Computed values

According to an optimally tuned hybrid (PBE-based, with a spin-orbit correction), Ba2InO3F in P4/nmm has a min. direct gap minus Eg (optimally tuned hybrid DFT) of 0.75 eV.
At the r2SCAN+rVV10 level, a neutral Cu vacancy in LiCuAl2Te4 in I-4 shows a ΔM_tot per vacancy of 0.00 μB.
According to r²SCAN, the neutral S vacancy in Sr₂Hf₃S₈ in C2/m, #12 (S-rich) has a formation energy E_f of 4.28 eV.
At the r²SCAN level, the (10-2) surface of In6S7 in P21/m (remark: on (10−2), C next to In, H to In and S) shows a dissociation barrier of adsorbed CH₄ (r2SCAN) of 1.94 eV, a ΔE‡_diss from CH₄(g) (r²SCAN) of 1.854 eV and a transition-state (TS) energy for CH₄ splitting at the r2SCAN level of 1.85 eV.
At the r²SCAN level, YHf₃BN₃ in Pm-3m, #221 shows a calculated band gap Eg of 0.00 eV.
According to HSE06 with spin-orbit coupling where it matters, over all directions, BaSr3Bi2O in I4mm has a conduction-band effective mass of 0.22 m₀.
At the r²SCAN level, Hf5IrSb2 in I4/mcm shows a Wulff shape elongation of 1.14, an equilibrium crystal shape (ECS) flatness of 1, a percentage area of the main crystallographic form in the equilibrium habit of 43 %, a ⟨γ⟩_Wulff of 1.458 J/m2, a nanoparticle formation energy (size 5 nm) of -0.428 eV atom⁻¹ and a Wulff shape sphericity Ψ of 0.96.
According to HSE06, SrYAgSe₃ in Cmcm, #63 has a calculated band gap Eg of 2.21 eV.
At the PBEsol level, Sc₃O in P6₃22, #182 shows a K0 of 90 GPa.
At the an optimally tuned hybrid (PBE-based) level, Ba₃Sc₂O₆ in I4/mmm, #139 shows an optimally tuned short-range exact-exchange fraction of 24.2 % and a WF spread Ω for the orbital used to tune the hybrid of 1.53 Å².
According to the study of a defect (r2SCAN+rVV10, against HSE06's band edges), a Fe interstitial in ordered Sb₂Se₂.₆₂₅S₀.₃₇₅ in P-1, #2 has a defect formation energy for a midgap Fermi level, minimized over the allowed atomic chemical potentials of 1.40 eV and a midgap interstitial formation energy E_form relative to the elemental phase of 0.75 eV.
At the HSE06 level, Li2HfTeO6 in R3 shows a calculated band gap Eg of 5.15 eV. As measured, Li2HfTeO6 (R3) has a band gap of 3.98 eV (powder).
At the r2SCAN with the RPA's correction level, the neutral As vacancy in PdAsS in P2₁3, #198 shows an As vacancy formation energy with RPA correction of 1.79 eV.
According to NEVPT2, calcite-type scandium borate in R-3c, #167 has a vertical excitation energy to the ⁴T2 state of Cr(III) of 1.928 eV and a ⁴A2→⁴T1(F) transition energy of Cr³⁺ of 2.93 eV.
According to r²SCAN, ZnTi6N4 in Cmcm has a K0 of 215 GPa.
According to r2SCAN+rVV10, Cr₄ZnGaC₂ in P-6m2, #187 has a Wulff shape elongation of 1.1, an equilibrium crystal shape (ECS) flatness of 1, a ⟨γ⟩_Wulff of 2.181 J/m2, a nanoparticle formation energy (size 5 nm) of 0.145 eV atom⁻¹ and a Wulff shape sphericity Ψ of 0.94.
At the r²SCAN level, the (110) surface plane of CdSiN₂ in Pna2₁, #33 shows a γ_surf of 1.75 J/m2.
According to r2SCAN+rVV10, LaZn₄ in I4/mmm, #139 has a cell volume per atom of 19.1 A^3/atom. As measured, LaZn4 (Cmcm) has a volume of 20.01 Å³/atom (296 K, diffraction).
At the GW (G0W0 from r2SCAN) level, BaNd₂S₄ in I-42d, #122 (remark: 4f levels left out) shows a calculated band gap Eg of 3.28 eV.
At the the study of doping limits (r2SCAN, against HSE06's band edges) level, Sr(OH)2 in Pnma shows an E_CBM − E_pin for n-type doping of 1.56 eV and a Fermi-level limit for hole doping, measured upward from the top of the valence band of 1.65 eV.
At the r2SCAN, against HSE06's band edges level, a Zn interstitial in In₄GeS₄ in Pa-3, #205 shows a defect donor level below the conduction band edge of 0.09 eV and a depth ΔE of the deepest defect level from the closer of Ec and Ev of 0.09 eV.
At the PBE0 level, CaPdF4 in I4/mcm shows a calculated band gap Eg of 4.29 eV.
According to r²SCAN, interstitial C in Y5ZrN6 in C2/m has a single-atom carbon binding energy in the host of -2.62 eV, a volume occupied by a single inserted C atom of 13.1 Å³ and a difference in total cell magnetic moment (with minus without one interstitial C atom) of 0.00 μB.
According to r²SCAN, ordered AlSb₀.₅As₀.₅ in I-42d, #122 has a shear modulus μ of 38 GPa and a tensile modulus of 96 GPa.
According to r2SCAN, from the Fermi surface, PaFeAl in P-62m, #189 has a ⟨ωp⟩ of 2.56 eV.
At the r2SCAN+rVV10 level, chalcopyrite MgGeSb₂ shows a cell volume per atom of 31.0 A^3/atom.
At the r²SCAN level, TbPd₅Al₂ in I4/mmm, #139 shows a formation energy from the elements of -0.97 eV atom⁻¹.
According to r²SCAN, the (112) surface of Cu3AsTe4 in I-42m (remark: on the Te side of (112), next to Te) has a ΔE‡_diss from H₂(g) (r²SCAN) of 0.889 eV, a r2SCAN dissociative adsorption energy of H₂ (adjacent fragments) of 0.19 eV and a transition-state (TS) energy for H₂ splitting at the r2SCAN level of 0.89 eV.
According to r²SCAN, the (310) surface of Nb3B2 in P4/mbm has an E_vac − EF of 4.10 eV. Measurements on Nb3B2 (P4/mbm) find a work function of 3.37 eV (298 K).
According to r²SCAN, Dy4Cd in I4/mmm has a shear modulus μ of 27 GPa and a tensile modulus of 68 GPa.
According to HSE06, magnesium bromide in R-3m, #166 has a calculated band gap Eg of 5.60 eV. As measured, MgBr2 (P-3m1) has a band gap of 8.2 eV.
According to r²SCAN, Pd₂Au in C2/c, #15 has a formation energy from the elements of -0.04 eV atom⁻¹.